Crystal	Symmetry	Case	Method	Result	measured
IrNi7Ge2Si6	Pm, No. 6	biaxial ε∥ = +2%, (001) plane	DFT (PBE)	a-axis length 5.384 angstrom; unit cell dimension b 3.465 angstrom; c 11.30 angstrom; D_calc 7.222 g cm⁻³; average nearest-neighbour interatomic distance 2.331 angstrom; minimum first-shell distance around Ni 2.282 angstrom	-
Mg2ZnO3 (magnesium zinc oxide)	P3m1, No. 156	biaxial ε∥ = -0.8%, (0001) plane	r2SCAN meta-GGA	a-axis length 3.242 angstrom; c 15.46 angstrom; D_calc 3.824 g cm⁻³; average nearest-neighbour interatomic distance 1.965 angstrom; minimum first-shell distance around Zn 1.976 angstrom; maximum distance from Zn to its first-shell neighbors 1.984 angstrom	-
PbIrPAs	P3m1, No. 156	biaxial ε∥ = -2%, (0001) plane	r2SCAN meta-GGA	a-axis length 3.656 angstrom; c 8.380 angstrom; D_calc 8.651 g cm⁻³; average nearest-neighbour interatomic distance 2.406 angstrom; minimum first-shell distance around P 2.219 angstrom; maximum distance from P to its first-shell neighbors 2.219 angstrom	-
Ni3Al2Sb2 (nickel aluminum antimonide)	Cm, No. 8	-	DFT (PBE)	a-axis length 11.76 angstrom; unit cell dimension b 3.940 angstrom; c 5.096 angstrom; D_calc 6.912 g cm⁻³; average nearest-neighbour interatomic distance 2.500 angstrom; lattice angle β of the conventional cell 105.4 °	-
VGe2Sb	R3m, No. 160	-	DFT (PBEsol)	a-axis length 3.631 angstrom; c 20.11 angstrom; D_calc 6.896 g cm⁻³; average nearest-neighbour interatomic distance 2.571 angstrom	-
ζ′-Au5Sn	-	-	DFT (PBEsol)	a-axis length 5.079 angstrom; c 14.39 angstrom; D_calc 17.10 g cm⁻³; average nearest-neighbour interatomic distance 2.895 angstrom	a = 5.092, c = 14.333 Å (diffraction), density 17.08 g/cm³ (ζ', hcp)
Cd2SnGeO6	R3	-0.5% biaxial strain in the (0001) plane	DFT (PBE)	a-axis length 5.456 angstrom; c 13.75 angstrom; D_calc 7.199 g cm⁻³; average nearest-neighbour interatomic distance 2.009 angstrom; minimum first-shell distance around Ge 1.920 angstrom; maximum distance from Ge to its first-shell neighbors 1.965 angstrom	-
CrNiSb (chromium nickel antimonide)	P-62m, No. 189	biaxial ε∥ = +0.5%, (0001) plane	DFT (PBEsol)	a-axis length 6.477 angstrom; c 3.852 angstrom; D_calc 8.274 g cm⁻³; average nearest-neighbour interatomic distance 2.554 angstrom; minimum first-shell distance around Sb 2.479 angstrom; maximum distance from Sb to its first-shell neighbors 2.739 angstrom	-
AlYO3 (aluminum yttrium oxide)	P3m1, No. 156	-	DFT (PBEsol)	a-axis length 3.316 angstrom; c 6.204 angstrom; D_calc 4.606 g cm⁻³; average nearest-neighbour interatomic distance 1.964 angstrom; minimum first-shell distance around Al 1.779 angstrom; maximum distance from Al to its first-shell neighbors 1.925 angstrom	AlYO3 (perovskite, Pnma): density 5.35 g/cm³ (from unit-cell volume)
intermetallic CoAgCu	P3m1, No. 156	biaxial ε∥ = -3%, (0001) plane	DFT (PBEsol)	a-axis length 2.559 angstrom; c 13.19 angstrom; D_calc 10.22 g cm⁻³; average nearest-neighbour interatomic distance 2.511 angstrom; minimum first-shell distance around Cu 2.486 angstrom; maximum distance from Cu to its first-shell neighbors 2.733 angstrom	-
Ti3TlNi4O12 (titanium thallium nickel oxide)	R-3, No. 148	-	PBE+U	a-axis length 10.89 angstrom; c 6.153 angstrom	-
PdPtNi2Si4 (palladium platinum nickel silicide)	Pm, No. 6	uniaxially strained by +3% along [010]	r2SCAN meta-GGA	a-axis length 5.324 angstrom; unit cell dimension b 3.545 angstrom; c 5.768 angstrom; D_calc 8.102 g cm⁻³; average nearest-neighbour interatomic distance 2.348 angstrom; minimum first-shell distance around Si 2.338 angstrom	-
ordered Hg0.75Zn0.25	Pm-3m, No. 221	-	DFT (PBEsol)	a-axis length 4.378 angstrom; D_calc 13.20 g cm⁻³; average nearest-neighbour interatomic distance 3.096 angstrom; minimum nearest-neighbour distance for Hg 3.096 angstrom	-
intermetallic CoCu2Al2	R3m, No. 160	biaxial ε∥ = -1%, (0001) plane	DFT (PBE)	a-axis length 2.687 angstrom; c 31.14 angstrom; D_calc 6.140 g cm⁻³; average nearest-neighbour interatomic distance 2.512 angstrom; minimum first-shell distance around Co 2.439 angstrom; maximum distance from Co to its first-shell neighbors 2.687 angstrom	-
CuBiBr2I2	P2/m, No. 10	-	PBE+D3(BJ)	a-axis length 6.485 angstrom; unit cell dimension b 4.068 angstrom; c 7.263 angstrom; D_calc 5.952 g cm⁻³; average nearest-neighbour interatomic distance 2.842 angstrom; lattice angle β of the conventional cell 92.47 °	-
Co3NiSi8 (cobalt nickel silicide)	R-3m, No. 166	biaxial ε∥ = +3%, (0001) plane	DFT (PBE)	a-axis length 3.908 angstrom; c 36.54 angstrom; D_calc 4.745 g cm⁻³; average nearest-neighbour interatomic distance 2.314 angstrom; minimum first-shell distance around Si 2.276 angstrom; maximum distance from Si to its first-shell neighbors 2.777 angstrom	-
MgZnAl4O8 (magnesium zinc aluminum oxide)	F-43m, No. 216	biaxial ε∥ = +1.5%, (111) plane	DFT (PBEsol)	a-axis length 8.161 angstrom; D_calc 3.980 g cm⁻³; average nearest-neighbour interatomic distance 1.932 angstrom; minimum first-shell distance around O 1.922 angstrom; maximum distance from O to its first-shell neighbors 1.973 angstrom; strain along the (111) plane normal -0.797 %	-
Zr5Ge3 (zirconium germanide)	P63/mcm, No. 193	uniaxially strained by +3% along [0001]	DFT (PBEsol)	a-axis length 7.980 angstrom; c 5.718 angstrom; D_calc 7.098 g cm⁻³; average nearest-neighbour interatomic distance 2.761 angstrom; minimum first-shell distance around Ge 2.731 angstrom; maximum distance from Ge to its first-shell neighbors 3.363 angstrom	unstrained Zr5Ge3 (Mn5Si3 type, P63/mcm): density 7.29 g/cm³ (x-ray density); unstrained Zr5Ge3 (P63/mcm): a = 7.99 Å
ordered Ge0.9Si0.1	R3m, No. 160	biaxial ε∥ = -1.2%, (0001) plane	DFT (PBEsol)	a-axis length 3.947 angstrom; c 49.08 angstrom; D_calc 5.129 g cm⁻³; average nearest-neighbour interatomic distance 2.421 angstrom; minimum first-shell distance around Si 2.398 angstrom; maximum distance from Si to its first-shell neighbors 2.409 angstrom	-
intermetallic Cs2NiBi2	Cmcm, No. 63	-	DFT (PBE)	a-axis length 8.018 angstrom; unit cell dimension b 14.99 angstrom; c 6.820 angstrom	-
AgInPBr	I212121	at 2 GPa	DFT (PBEsol)	a-axis length 5.944 angstrom; unit cell dimension b 6.245 angstrom; c 11.32 angstrom; D_calc 5.274 g cm⁻³; average nearest-neighbour interatomic distance 2.494 angstrom; minimum first-shell distance around P 2.381 angstrom	-
TiRuO3 (titanium ruthenium oxide)	R3c, No. 161	under 10 GPa pressure	r2SCAN meta-GGA	a-axis length 4.785 angstrom; c 14.94 angstrom; D_calc 6.622 g cm⁻³; average nearest-neighbour interatomic distance 1.945 angstrom; minimum first-shell distance around Ti 1.926 angstrom; maximum distance from Ti to its first-shell neighbors 2.080 angstrom	-
CuSbPCl	P3m1	-	PBE+D3(BJ)	a-axis length 3.721 angstrom; c 6.779 angstrom; D_calc 5.143 g cm⁻³; average nearest-neighbour interatomic distance 2.543 angstrom; minimum first-shell distance around Sb 2.637 angstrom; maximum distance from Sb to its first-shell neighbors 2.824 angstrom	-
intermetallic NbRh	Pmma, No. 51	uniaxially strained by -1% along [010]	r2SCAN meta-GGA	a-axis length 4.595 angstrom; unit cell dimension b 2.784 angstrom; c 4.896 angstrom; D_calc 10.38 g cm⁻³; average nearest-neighbour interatomic distance 2.743 angstrom; minimum first-shell distance around Nb 2.743 angstrom	NbRh (Pmma): a = 4.51, b = 2.813, c = 4.808 Å (diffraction, on the paper's own axes)
Cu6SeTe5	P3m1	at 1.5 GPa	DFT (PBE)	a-axis length 4.161 angstrom; c 18.75 angstrom; D_calc 6.489 g cm⁻³; average nearest-neighbour interatomic distance 2.533 angstrom; average distance from the Te site to its first coordination shell 2.585 angstrom	-
Sr2NbTiO6	P4/mmm	-	DFT (PBEsol)	a-axis length 3.959 angstrom; c 7.919 angstrom; D_calc 5.512 g cm⁻³; average nearest-neighbour interatomic distance 2.121 angstrom; minimum first-shell distance around O 1.964 angstrom; maximum distance from O to its first-shell neighbors 1.996 angstrom	-
AlBN2	Pmm2, No. 25	under 6 GPa pressure	r²SCAN+rVV10	a-axis length 2.730 angstrom; unit cell dimension b 5.674 angstrom; c 4.978 angstrom; D_calc 2.834 g cm⁻³; average nearest-neighbour interatomic distance 1.526 angstrom; minimum first-shell distance around N 1.401 angstrom	-
Mg3P2 (magnesium phosphide)	P-3m1, No. 164	-	DFT (PBEsol)	a-axis length 4.137 angstrom; c 6.481 angstrom; D_calc 2.332 g cm⁻³; average nearest-neighbour interatomic distance 2.579 angstrom; minimum first-shell distance around P 2.518 angstrom; maximum distance from P to its first-shell neighbors 2.822 angstrom	Mg3P2 (Ia-3): density 2.055 g/cm³
Cs2SiCl2F4	I4/mmm	-	r2SCAN meta-GGA	a-axis length 6.944 angstrom; c 8.386 angstrom; D_calc 3.620 g cm⁻³; average nearest-neighbour interatomic distance 2.177 angstrom; minimum first-shell distance around Si 1.685 angstrom; maximum distance from Si to its first-shell neighbors 1.685 angstrom	-
Na4MnSiF12	R-3m, No. 166	-	DFT (PBEsol)	a-axis length 5.368 angstrom; c 26.31 angstrom; D_calc 3.058 g cm⁻³; average nearest-neighbour interatomic distance 1.962 angstrom	-
ZrTa2C3 (zirconium tantalum carbide)	Immm, No. 71	-	DFT (PBE)	a-axis length 3.209 angstrom; unit cell dimension b 4.546 angstrom; c 9.641 angstrom; D_calc 11.55 g cm⁻³; average nearest-neighbour interatomic distance 2.249 angstrom	-
WN (tungsten mononitride)	P63mc, No. 186	-	DFT (PBE)	a-axis length 2.918 angstrom; c 6.459 angstrom; D_calc 13.79 g cm⁻³; average nearest-neighbour interatomic distance 2.006 angstrom; minimum nearest-neighbour distance for W 2.006 angstrom	WN (hexagonal, P-6m2): density 15940 kg/m³